compound & symmetry & case & observed & theory & remark & result \\
\hline
aluminum nitride & P4$_{2}$/mnm & uniaxially strained by +3% along [110] & AlN (F-43m): smallest direct gap = 5.93 eV (film, spectroscopic ellipsometry) & HSE06 & - & calculated E$_{g}$^dir 5.119 eV \\
Sc$_{2}$B$_{2}$O$_{4}$SeS & Cm & - & - & LDA & doubtful & hole conductivity effective mass (directional harmonic mean) 0.749 mₑ \\
Ti2Bi5Se12 & C2/m & - & - & MACE-MPA-0 (machine-learned potential) & - & volume per atom 28.4 A^3/atom \\
NbW$_3$GeSi$_7$ & P4mm & - & - & PBEsol & - & bulk resistivity at room temperature 19.9 uOhm cm \\
Ca$_{2}$Ti$_{2}$SnSiO$_{10}$ & C2 & +1.5% (010) biaxial strain & - & DSH & - & calculated bandgap energy 5.77 eV \\
MgPtPd$_{2}$ & P4/mmm & +1% (001) biaxial strain & - & optPBE-vdW & without LO-TO splitting & top zone-centre optical mode 248 cm⁻¹ \\
La$_{4}$SnSe$_{3}$ & I4/mmm & - & - & PBEsol & - & volume per atom 29.0 A^3/atom \\
ZnGaAlS$_{3}$O & P1 & - & - & SevenNet-0 (machine-learned potential) & - & volume per atom 19.4 A^3/atom \\